Mg3RuPd2Ge3 in P-62m | DFT-r2SCAN | calculated energy gap 0.00 eV
SrPd2P4 in I4/mmm, (100) surface, 10.3 Å film | mBEEF | calculated energy gap 0.00 eV
Rh5Cu in C2/m | WC | calculated energy gap 0.00 eV
W2RuSe4 in P-1, (010) surface, 13.2 Å film | DFT-PBEsol | calculated energy gap 0.50 eV
(010) ScNbO4 surface in C2/c, 5.2 Å thick layer | DFT-r2SCAN (remark: doubtful: the cells may differ in a second way, such as a distortion that only some of them made, so their differences needn't come from the stated change) | calculated energy gap 4.05 eV [measured: ScNbO4 (P2/c): optical gap = 4.8 eV (from a fit with excitons, not a Tauc plot, at room temperature, by diffuse reflectance, on a powder)]
(110) Ti2W surface in I4/mmm, 11.3 Å thick layer | optB88-vdW | calculated energy gap 0.00 eV
(010) SrZn2F6 surface in C2/m, 4.0 Å thick layer | DFT-HSE06 | calculated energy gap 6.82 eV
(110) La2ScAg surface in P4mm, 20.1 Å thick layer | MS-B86bl | calculated energy gap 0.00 eV
(010) Cd5Se3Te2 surface in R3m, 4.4 Å thick layer | DFT-HSE06 | calculated energy gap 2.73 eV [measured: CdSe0.6Te0.4 (hexagonal, P63mc): band gap = 1.55 eV (film, optical absorption)]
In2SnSiO6 in P31m | DD-r2SCANH | calculated energy gap 3.83 eV
K2CuNbS4 in Fddd | DFT-HSE06 | calculated energy gap 3.00 eV
(10-11) Ge5Si surface in P-62m, H-terminated 8.8 Å slab | DFT-HSE06 | calculated energy gap 1.99 eV
Rh2Si in Pnma | HSEsol | calculated energy gap 0.00 eV
Sr2NiCu, (10-10) film, about 7 Å thick (on the ordered crystal's own axes), with Ag for the outermost Cu | DFT-PBEsol | calculated energy gap 0.00 eV
(110) rock salt PbPo surface, 7.0 Å thick layer | r2SCAN+rVV10 | calculated energy gap 0.00 eV
(11-20) Mg3N2 surface in R-3c, 8.1 Å thick layer | DFT (LDA) | calculated energy gap 0.57 eV [measured: bulk Mg3N2 (Ia-3): band gap = 2.8 eV]
UB2O6 in C2 | HSE06+D3(BJ) | calculated energy gap 4.78 eV
AgAu3In4O8 in R-3m | mBJ | calculated energy gap 1.05 eV
Ba2ZnSeO6 in Fm-3m | DFT-HSE06 | calculated energy gap 1.42 eV
(100) CsAgBiCl6 surface in C2, 10.7 Å thick layer | DFT-HSE06 | calculated energy gap 0.00 eV
(110) TiVWMn surface in F-43m, 4.2 Å thick layer | DFT-HSE06 | calculated energy gap 0.00 eV
CaMgTl2Al in F222 | SOGGA11 | calculated energy gap 0.00 eV
Ag2SiSeTe2 in Cmc2_1 | TASK | calculated energy gap 1.22 eV
TiCo, (001) film, about 8 Å thick | DFT-PBEsol | calculated energy gap 0.00 eV